[PBEsol] Al4InN5 (space group R-3m): computed VBM–CBM gap = 2.9 eV; vs measured: Al0.8In0.2N (alloy, P63mc): band gap 4.44 eV (film, in the basal plane, 300 K, spectroscopic ellipsometry)
[PBE] Cs2AgYCl6 (space group Fm-3m), +3% uniaxial strain parallel to [001]: computed VBM–CBM gap = 3.7 eV
[GW (G0W0 from PBEsol)] RbAuSe (space group Cmcm), +2.4% biaxial strain in the (100) plane: computed VBM–CBM gap = 2.9 eV
[HSEsol] GeTiO4 (space group Cmmm): computed VBM–CBM gap = 2.8 eV
[HSE06@PBE] GeSi2O6 (space group C222): computed VBM–CBM gap = 6.4 eV
[LDA] Cu3Au-type ZrIr3, +0.5% (001) biaxial strain: computed VBM–CBM gap = 0.0 eV
[PBE0] Ag3CuCl2Br2 (space group R-3m): computed VBM–CBM gap = 2.4 eV
[GLLB-SC] α-quartz SiO2 (space group P3121): computed VBM–CBM gap = 9.8 eV; vs measured: band gap 9.0 eV (quartz, approximate)